First-principles data

trigonal PdTl2F6 (P-3m1), Pb_Tl, 1 in 6 / HSE06 (remark: doubtful: two programs disagree under PBEsol) / lattice parameter c: 5.112 Å
tetragonal NaBiTi2O6 (P4mm) / r2SCAN (remark: doubtful) / lattice parameter c: 4.404 Å
Li2CuAgO4 (Pmm2) / r2SCAN (remark: doubtful) / lattice parameter c: 5.746 Å
chalcopyrite AgAlS2, Sn_S, 12.5% Sn / PBEsol / lattice parameter c: 10.45 Å / doped-site bond distance d_avg, averaged over the 4 nearest neighbours: 2.648 Å / relative change in mean atomic volume: 2.813 %
hexagonal NaH3PNO3 (P6_3), Cd_Na, 1 in 6 / r2SCAN (remark: doubtful) / lattice parameter c: 6.109 Å
tetragonal La2BiO2 (I4/mmm), B_O, 1 in 10 / r2SCAN / lattice parameter c: 13.57 Å / relative change in mean atomic volume: -0.103 %
rhombohedral AgVF6 (R-3), Au_Ag, 1 in 4 / r2SCAN (remark: doubtful) / lattice parameter c: 14.58 Å
hexagonal RuO3 (P6_322), P_O, 1 in 18 / r2SCAN / lattice parameter c: 4.357 Å / doped-site bond distance d_avg, averaged over the 2 nearest neighbours: 1.588 Å / relative change in mean atomic volume: 4.169 %
trigonal PbSn2Se2Te (P3m1), Ga_Sn (next to 3 Se and 3 Te), 1 in 8 / r2SCAN (remark: doubtful: the cells may differ in a second way, such as a distortion that only some of them made, so their differences needn't come from the stated change) / lattice parameter c: 10.85 Å / doped-site bond distance d_avg, averaged over the 6 nearest neighbours: 3.050 Å
tetragonal Rb2MnF5 (P4/mmm), Ni_Mn, 1 in 4 / r2SCAN / lattice parameter c: 4.031 Å / doped-site bond distance d_avg, averaged over the 6 nearest neighbours: 1.977 Å
cristobalite-like GeSe2 (I-42d), Zn_Ge, 25% Zn / PBEsol / lattice parameter c: 9.706 Å / doped-site bond distance d_avg, averaged over the 4 nearest neighbours: 2.470 Å / relative change in mean atomic volume: -1.123 %
tetragonal KH4F5 (I4_1/a), Se_F (3-fold site), 1 in 20 / PBEsol (remark: doubtful) / lattice parameter c: 13.42 Å / relative change in mean atomic volume: 7.722 %
LiBC (P63/mmc) / r2SCAN (remark: doubtful: two programs disagree under PBEsol) / lattice parameter c: 6.991 Å; vs observed: a = 2.75, c = 7.058 Å (hexagonal layered, ordered B-C layers, x-ray diffraction)
Ca2HFBr2 (P-4m2) / r2SCAN+D3(BJ) (remark: doubtful) / lattice parameter c: 7.954 Å
1T-SiTe2 (P-3m1), Cd substituting for Si, 1 in 9 / r2SCAN+rVV10 (remark: doubtful) / lattice parameter c: 6.819 Å
rhombohedral LiSbF6 (R-3) / r2SCAN / lattice parameter c: 13.62 Å / density: 3.964 g/cm^3 / mean nearest-neighbor separation: 1.909 Å / minimum interatomic distance: 1.894 Å; vs observed: a = 5.18, c = 13.6 Å (single crystal, single-crystal XRD)
orthorhombic La2PdCu3As4 (C222), Li_Cu (4-fold site), 1 in 9 / r2SCAN / lattice parameter c: 9.864 Å / doped-site bond distance d_avg, averaged over the 4 nearest neighbours: 2.621 Å / relative change in mean atomic volume: 0.405 %
chalcopyrite AgInSe2, Bi_Ag, 1 in 8 / r2SCAN (remark: doubtful: two programs disagree under PBEsol) / lattice parameter c: 11.77 Å
monoclinic Pd2CuSn4 (C2/m) / r2SCAN / lattice parameter c: 9.429 Å / density: 8.580 g/cm^3 / mean nearest-neighbor separation: 2.668 Å / mean nearest-neighbour (NN) distance of palladium for a coordination number of 8: 2.751 Å
tetragonal WO3 (P4/nmm), Bi_W, 25% Bi / r2SCAN (remark: doubtful) / lattice parameter c: 3.930 Å / relative change in mean atomic volume: 4.665 %
TiAlN (I-4m2), Zr substituting for Ti, 1 in 10 / r2SCAN / lattice parameter c: 8.104 Å / doped-site bond distance d_avg, averaged over the 3 nearest neighbours: 2.250 Å / relative change in mean atomic volume: 2.867 %
monoclinic Ti4Ge2AlPb (P2/m) / r2SCAN (remark: doubtful) / lattice parameter c: 7.404 Å
powellite (CaMoO4), Pt_Mo, 1 in 4 / r2SCAN / lattice parameter c: 11.26 Å / doped-site bond distance d_avg, averaged over the 4 nearest neighbours: 1.880 Å / relative change in mean atomic volume: -1.155 %
monoclinic BaWO4 (C2/c), Ge_O, 1 in 16 / HSE06 (remark: doubtful: the cells may differ in a second way, such as a distortion that only some of them made, so their differences needn't come from the stated change) / lattice parameter c: 13.67 Å / mean shortest interatomic distance from the doping site: 2.055 Å / relative change in mean atomic volume: 6.459 %
MgHgF2 (R-3m) / r2SCAN (remark: doubtful) / lattice parameter c: 24.23 Å
tetragonal TaV3O10 (P-4m2), N_O (next to 1 V), 10% N / r2SCAN+D3(BJ) (remark: doubtful) / lattice parameter c: 4.101 Å / mean shortest interatomic distance from the doping site: 1.690 Å
orthorhombic V2O5 (Pmmn), H_O (1-fold site), 10% H / r2SCAN (remark: doubtful) / lattice parameter c: 4.067 Å / mean shortest interatomic distance from the doping site: 1.638 Å
O1-NiO2 (P-3m1), Sb_Ni, 1 in 9 / r2SCAN+D3(BJ) (remark: doubtful) / lattice parameter c: 4.388 Å
alpha-quartz SiO2, Re_Si, 1 in 9 / HSE06 / lattice parameter c: 5.697 Å / doped-site bond distance d_avg, averaged over the 4 nearest neighbours: 1.870 Å / relative change in mean atomic volume: 4.745 %
rhombohedral K3Au3As2 (R-3m), Mg_Au, 1 in 12 / r2SCAN / lattice parameter c: 20.56 Å / doped-site bond distance d_avg, averaged over the 2 nearest neighbours: 2.568 Å / relative change in mean atomic volume: 0.003 %
tetragonal Nb5Te4 (I4/m), N_Te, 1 in 12 / r2SCAN / lattice parameter c: 3.816 Å / doped-site bond distance d_avg, averaged over the 6 nearest neighbours: 2.436 Å / relative change in mean atomic volume: 2.652 %
rhombohedral Ag3AsO4 (R3c), Cd_Ag, 1 in 12 / PBEsol / lattice parameter c: 10.59 Å / doped-site bond distance d_avg, averaged over the 4 nearest neighbours: 2.225 Å / relative change in mean atomic volume: 0.007 %